Calculated properties

β-GaS (P63/mmc), +1.2% shear strain between [1-100] and [0001]; DFT-LDA; strain energy 0.118 meV per atom; σ_shear 0.152 GPa
CZr2 (P-3m1, no. 164); SevenNet-l3i5 (machine-learned potential); volume 18 Å³ per atom
As2CuMg2O8 (P-1, no. 2); TPSSh; magnetic moment per atom 0.1 Bohr magnetons per atom
η-AuSn4 (Ccce, no. 68), +0.8% equibiaxial strain in (001); DFT (PBEsol); DOS within ~0.2 eV of EF 0.450 states/eV per atom; strain energy 1.045 meV per atom; half-trace of the in-plane stress tensor (compression negative) 0.749 GPa
O3Sn2 (C2/m, no. 12), (001) in-plane biaxial strain of +2%, no out-of-plane cell relaxation; GW (G0W0 from PBEsol); calculated minimum direct band gap 3.047 eV
AlLiO8Se2 (C2/m, no. 12); DFT (PBEsol); lowest ω_opt(Γ) (< 0 if imaginary) 104.7 cm⁻¹; mean high-frequency relative permittivity 3.086; direction-averaged n(0) 1.757
CsCuSe (Cmcm, no. 63), ε_[100] = -2.4%, uniaxial; optPBE-vdW; strain energy 1.081 meV per atom; uniaxial stress (+ tensile, − compressive) -0.366 GPa
La2PtMgN (P4/mmm); MS-B86bl; formation energy from the elements -0.8 eV per atom
Ba2ZrSnO6 (Fm-3m), at 3 GPa; r2SCAN meta-GGA; lowest ω_opt(Γ) (< 0 if imaginary) 78.19 cm⁻¹; mean high-frequency relative permittivity 4.265; direction-averaged n(0) 2.065; extraordinary minus ordinary refractive index 0.000
GePtZr (F-43m, no. 216), -1.5% equibiaxial strain in (001); PBEsol on HSE06 bands+SOC; spherically averaged electron mobility μn (300 K) 65.84 cm²/(V s); μn (∥ strain plane, avg., 300 K) 62.81 cm²/(V s); cross-plane electron mobility (normal to the strained plane, 300 K) 71.92 cm²/(V s); hole mobility μh at 300 K (averaged over directions) 268.8 cm²/(V s); μp (∥ strained plane, avg., 300 K) 287.7 cm²/(V s); 300 K hole mobility in the direction normal to the strained plane 231.0 cm²/(V s)
BaPtTe (I41md, no. 109); r2SCAN meta-GGA; volume 29 Å³ per atom
β-HgS (F-43m), +3% biaxial strain in the (001) plane, other dimensions held; optPBE-vdW (remark: without LO-TO splitting); highest phonon wavenumber at q = 0 (without LO–TO splitting) 129 cm⁻¹ [experimental value: HgS (F-43m): highest zone-centre phonon 177 cm⁻¹ (film, optical spectra)]
HI2Rb (I4/mcm, no. 140); r2SCAN meta-GGA; cell parameter a 8.196 Å; c-axis lattice parameter 9.101 Å; mass per unit volume 3.697 g/cm^3; average nearest-neighbor distance 2.389 Å; average distance between Rb and its 8 nearest neighbours 3.813 Å
F2O2Pd (P-1, no. 2); rVV10; GH 16.92 GPa; VRH-averaged elastic modulus E 43.51 GPa; Hill-averaged Poisson ratio 0.286
MgGa2S4 (P-42m); PBEsol+D3(BJ)-ATM; static dielectric constant κ 9
AsGa5Sb4 (Cm, no. 8); r2SCAN meta-GGA; mass per unit volume 5.490 g/cm^3; average nearest-neighbor distance 2.578 Å; cell parameter a 14.16 Å; b-axis lattice constant 4.279 Å; c-axis lattice parameter 10.46 Å; conventional unit cell angle β 119.6 degrees